First-principles data

## Ni3Cu4 (space group C2/m), +1.5% uniaxial strain along [010], other dimensions held
GGA-PBEsol results
average nearest-neighbor distance: 2.467 Å
shortest Ni nearest-neighbour distance: 2.449 Å
maximum first-shell bond length around nickel: 2.525 Å

## TaMn6Al3As3 (space group P-6m2), -3.6% biaxial strain in the (0001) plane
GGA-PBEsol results
volume: 13 Å³/atom

## LuScTa<sub>2</sub>O<sub>8</sub> (space group C2, no. 5)
GGA-PBE results
lowest zone-center optical phonon frequency (negative if imaginary): 98.55 cm^-1

## BAl<sub>2</sub>N<sub>3</sub> (space group P3m1, no. 156), at 12 GPa
HSE06@PBE results
theoretical E<sub>gap</sub>: 4.3 eV

## CdI2-type platinum diselenide, -1.5% biaxial strain in the (0001) plane
PBE+D3(BJ) results
remark: without LO-TO splitting
highest optical phonon frequency at Γ: 220 cm^-1

## InScZnO<sub>4</sub> (space group R3m, no. 160)
MACE-MPA-0+D3(BJ) (machine-learned potential) results
lowest zone-center optical phonon frequency (negative if imaginary): 76.86 cm^-1

## MgZn2O3 (space group P63mc)
HSE06@PBE results
theoretical E<sub>gap</sub>: 3.2 eV
experiment: MgZn2O3 (alloy, P63mc): band gap 3.99 eV (film, optical transmission)

## CsYHf2O6 (space group P4/mmm)
MACE-MPA-0 (machine-learned potential) results
bulk modulus: 165 GPa

## ScInAl<sub>2</sub>N<sub>4</sub> (space group Pm, no. 6), +1.5% biaxial strain in the (100) plane
GW (G0W0@PBE) results
theoretical E<sub>gap</sub>: 3.0 eV

## Ag<sub>3</sub>Cu<sub>3</sub>Al<sub>2</sub> (space group Pmm2, no. 25)
PET-OMat-S (machine-learned potential) results
bulk modulus: 109 GPa

## SnWO<sub>5</sub> (space group Pm, no. 6), +1.6% biaxial strain in the (001) plane
r²SCAN results
directional harmonic mean hole mass ⟨1/m<sub>h</sub>*⟩⁻¹: 2.112 m_e
E<sub>strain</sub>: 5.663 meV atom⁻¹
avg. in-plane stress (+ = tension): 4.160 GPa

## ZrTi3Re8 (space group P3m1), +4.5% shear strain between [11-20] and [1-100]
r²SCAN results
average DOS within approximately ±0.4 eV of the Fermi level: 0.953 states/eV per atom
E<sub>strain</sub>: 6.569 meV atom⁻¹
shear stress: 2.783 GPa

## t-tellurium
PBE+D3(BJ) results
lowest zone-center optical phonon frequency (negative if imaginary): 80.96 cm^-1

## YCd4PO4 (space group P4/mmm), +1.6% biaxial strain in the (001) plane
rev-vdW-DF2 results
remark: doubtful: the k-mesh, or the interpolation on it, may be too coarse
DOS at the Fermi level: 0.011 states/eV per atom

## Cr2MnP3 (space group P-3m1)
SCAN results
remark: doubtful
net magnetic moment μ: 0.3 μ_B/atom

## Ti2PtAl5 (space group P2)
r²SCAN results
volume: 16 Å³/atom

## ordered Si<sub>0.5</sub>Ge<sub>0.5</sub> (space group Pmma, no. 51), +1.2% biaxial strain in the (100) plane
WC results
lowest zone-center optical phonon frequency (negative if imaginary): 92.78 cm^-1

## orthorhombic ruthenium ditelluride, +3.6% uniaxial strain along [100]
PBE+rVV10L results
volume: 24 Å³/atom
experiment: unstrained RuTe2 (Pnnm): volume 22.66 Å³/atom (diffraction)

## CsCrSe<sub>2</sub>O<sub>6</sub> (space group P6<sub>3</sub>mc, no. 186)
PBE+U results
volume: 18 Å³/atom

## berlinite aluminum phosphate (space group P3<sub>2</sub>21, no. 154), at 5 GPa
HSE results
theoretical smallest direct gap: 7.852 eV

## ordered PtGe<sub>0.5</sub>Si<sub>0.5</sub> (space group Pmc2<sub>1</sub>, no. 26), +3.38% shear strain between [001] and [100]
r²SCAN results
average DOS within approximately ±0.2 eV of the Fermi level: 0.226 states/eV per atom
E<sub>strain</sub>: 3.063 meV atom⁻¹
shear stress: 1.825 GPa

## D022 TaAl3 (space group I4/mmm)
GGA-PBEsol results
basal-plane ρλ: 56.12 10⁻¹⁶ Ω m²
ρλ along the c-axis: 40.45 10⁻¹⁶ Ω m²

## TiReSe<sub>4</sub> (space group P-6m2, no. 187), at 2 GPa
PBE+D3(BJ) results
net magnetic moment μ: 0.1 μ_B/atom

## NaBaCePO<sub>6</sub> (space group F-43m, no. 216)
GGA-PBEsol results
calculated density: 5.669 g/cm³
average nearest-neighbor distance: 2.006 Å
a-axis lattice constant: 7.941 Å
average distance from the P site to its 6 nearest neighbors: 1.741 Å